Calculated properties

B20 MnSi
functional: BLYP
Mn spin moment: 1.01 μB
experiment: ordered moment 0.4 μB (cubic B20, for Mn, 0 K)

CdI2-type MnI2, r2SCAN+U+rVV10 relaxed structure
functional: PBEsol with its own U and V
Mn spin moment: 4.66 μB
experiment: ordered moment 4.6 μB (trigonal, for Mn, 1.3 K)

FeB-type MnB (Pnma, no. 62)
functional: BEEF-vdW
Mn spin moment: 1.94 μB

perovskite NaMnF3
functional: r2SCANh
Mn spin moment: 4.24 μB

Heusler Mn2VGa (Fm-3m, no. 225)
functional: vdW-DF-cx
Mn spin moment: 1.31 μB
V spin moment: 0.66 μB
experiment: ordered moment 1.28 μB (for Mn, with roughly 8% anti-site disorder, at 6 K, by neutron diffraction), ordered moment 0.7 μB (for V, with roughly 8% anti-site disorder, at 6 K, by neutron diffraction)

spinel ZnMn2O4
functional: DFT-HSE06
Mn spin moment: 3.30 μB

Ni2In-type MnPtGa
functional: PBE+D3
Mn spin moment: 3.46 μB

MnSn2 (I4/mcm)
functional: optB86b-vdW
Mn spin moment: 2.58 μB
experiment: ordered moment 2.33 μB (for Mn)

Cu2MnAl Heusler alloy (Fm-3m, no. 225)
functional: AM05
Mn spin moment: 3.23 μB
experiment: ordered moment 3.7 μB (for Mn, 77 K, neutron diffraction)

galaxite (MnAl2O4)
functional: PBE+D3
remark: D3 may have made this false
Mn spin moment: 3.84 μB
experiment: ordered moment 3.7 μB (spinel, for Mn, neutron diffraction)

MnV2O4 (Fd-3m)
functional: B3LYP
Mn spin moment: 4.02 μB
V spin moment: 1.56 μB
experiment: ordered moment 4.2 μB (for Mn, roughly, at 5 K, by neutron diffraction, on a powder), ordered moment 1.3 μB (for V, roughly, at 5 K, by neutron diffraction, on a powder)

hexagonal HoMnO3 (P63cm, no. 185)
functional: vdW-DF3-opt2
remark: 4f moments left out
Mn spin moment: 3.02 μB
experiment: ordered moment 3.1 μB (for Mn, 2 K, neutron powder diffraction)